When unstrained HfO2 (monoclinic, P21/c) is measured, the band gap is 6.0 eV (approximate). With AM05, we obtain for tetragonal hafnium dioxide (+2.4% [001] uniaxial strain, lateral dimensions fixed) a theoretical energy gap of 4.65 eV. Calculations on Ni4N (Pm-3m) (-0.5% biaxial strain in the (110) plane) with PBE yield a theoretical energy gap of 0.00 eV. With PBEsol, we obtain for Ag5Ge2 (No. 166) ((10-10)-plane biaxial strain: -1%) a theoretical energy gap of 0.00 eV. Calculations on CoFe5Te6 (No. 164) with PBE yield a theoretical energy gap of 0.00 eV. Calculations on AlBaLaO6Ti (No. 216) (same cell size and shape as LaPbAlTiO6) with PBEsol yield a theoretical energy gap of 2.89 eV. Calculations on Na4MnN2S (P4/mmm) (at 3 GPa) with r2SCAN yield a theoretical energy gap of 0.00 eV. As measured, unstrained Nb2O5 (orthorhombic, Pbam) has a band gap of 3.5 eV. Calculations on Nb2O5 (Cmmm) (+1.6% uniaxial strain along [100]) with HSE06@PBE yield a theoretical energy gap of 3.35 eV. With LDA, we obtain for Al5CuMoW (No. 123) (under +0.75% shear between [110] and [001]) a theoretical energy gap of 0.00 eV. Calculations on MgS2 (No. 194) with rSCAN yield a theoretical energy gap of 1.34 eV. Calculations on Cs2ZnSeSO6 (R-3m) (+1% biaxial strain in the (0001) plane, other dimensions held) with LDA yield a theoretical energy gap of 3.67 eV. Calculations on AlGa6InP8 (No. 6) (+1.6% [010] uniaxial strain, lateral dimensions fixed) with HSE06@PBE yield a theoretical energy gap of 2.00 eV. With GW (G0W0@PBE), we obtain for WCrS2Se2 (P3m1) (-2% biaxial strain in the (0001) plane) a theoretical energy gap of 0.97 eV. Measurements on Hg (solid, R-3m) find a band gap of 0 eV (a metal, no gap). Calculations on elemental mercury (No. 191) with r²SCAN+D3(BJ) yield a theoretical energy gap of 0.00 eV. Calculations on sodium ferrate(VI) (No. 63) (magnetic moments reversed on every other (001) plane) with HSE06 yield a theoretical energy gap of 3.05 eV. With GW (G0W0@PBE), we obtain for AlN4ScY2 (No. 111) a theoretical energy gap of 1.70 eV. Calculations on LaO6RbSrTe (No. 216) (under 6 GPa pressure) with PBE yield a theoretical energy gap of 3.49 eV. With r2SCAN, we obtain for SnGeN2 (I-42d) (at 16 GPa) (remark: doubtful: the gap is so narrow that the bands may be crossed or inverted) a theoretical energy gap of 0.07 eV. With r2SCAN, we obtain for titanium orthosilicate (No. 65) a theoretical energy gap of 1.51 eV. With LDA, we obtain for a nanosheet of IMgPZn a theoretical energy gap of 0.90 eV. With WC, we obtain for a nanosheet of ordered W0.5Mo0.5Se2 (uniaxially strained in-plane by +2.25%, normal to a shortest lattice vector, remaining dimensions unchanged) a theoretical energy gap of 1.37 eV. With LDA, we obtain for CGe2O2 (No. 119) ((001)-plane biaxial strain: -1.6%) a theoretical energy gap of 1.82 eV. Calculations on VBrCl (Cm) with HSE06 (remark: doubtful: the k-points may have missed a band edge, or a crossing of bands) yield a theoretical energy gap of 3.98 eV. As measured, BiNbO4 (phase not stated) has a band gap of 2.6 eV. Calculations on bismuth orthoniobate (No. 65) with GW (G0W0@PBE) yield a theoretical energy gap of 2.08 eV. Calculations on Al2TaTi (No. 12) with LDA yield a theoretical energy gap of 0.00 eV. With B3LYP, we obtain for AlS2Tl (No. 194) a theoretical energy gap of 1.03 eV. In the lab, unstrained CaMgSi (Pnma) shows a band gap of 0.26 eV (photoemission). Calculations on calcium magnesium silicide (No. 62) ((001)-plane biaxial strain: -2.25%) with PBEsol yield a theoretical energy gap of 0.00 eV. Calculations on infinite-layer CaCoO2 (No. 123) (-1% uniaxial strain parallel to [100]) with PBE yield a theoretical energy gap of 0.00 eV. Calculations on a nanosheet of PtS6TiZr with HSE03 yield a theoretical energy gap of 1.53 eV. When In0.5Ga0.5N (alloy, wurtzite, P63mc) is measured, the band gap is 1.75 eV (film, 295 K, optical absorption). With SCAN, we obtain for ordered In0.5Ga0.5N (No. 8) a theoretical energy gap of 0.77 eV. Calculations on GeHfO8Zr2 (No. 111) with PBE0@PBE yield a theoretical energy gap of 6.57 eV. With vdW-DF-cx, we obtain for AsCa3Sb (No. 25) ((001)-plane biaxial strain: +1%) a theoretical energy gap of 0.82 eV. In experiments on CuAlS2 (chalcopyrite, I-42d), the band gap is 3.5 eV. With PBEsol, we obtain for copper aluminum sulfide (No. 166) a theoretical energy gap of 1.34 eV.